[r2SCAN+rVV10] tetragonal strontium tantalum oxynitride (space group P4/mmm): V/N = 13 Å3/atom
[r²SCAN] trigonal LiScTe₂ (space group P3̄m1): V/N = 26 Å3/atom
[r²SCAN] triclinic BiRuO₄ (space group P1̄): V/N = 13 Å3/atom
[r²SCAN] orthorhombic Ti₂Nb₃B₆ (space group Amm2): V/N = 10 Å3/atom
[r²SCAN] monoclinic Li₄Cu₃Mn₃Sn₂O₁₆ (space group C2/m): V/N = 10 Å3/atom
[r²SCAN] monoclinic yttrium pyrogermanate (space group C2/m): V/N = 14 Å3/atom; vs experiment: Y2Ge2O7 (P43212): volume 13.01 Å³/atom (295 K, diffraction)
[r²SCAN] hexagonal Hf₅CuSb₃ (space group P6₃/mcm): V/N = 20 Å3/atom
[r²SCAN] cubic ScAuIn (space group F4̄3m): V/N = 23 Å3/atom
[HSE] trigonal Ba₃Ga₃SbSi₂O₁₄ (space group P321): V/N = 14 Å3/atom
[GGA-PBEsol] cubic Zr₃Zn₃O (space group Fd3̄m): V/N = 15 Å3/atom
[r2SCAN+U] cubic Sr₄MnTi₃O₁₂ (space group Im3̄m): V/N = 12 Å3/atom
[r²SCAN] tetragonal HfTiSi (space group I4/mmm), treated as non-magnetic: V/N = 17 Å3/atom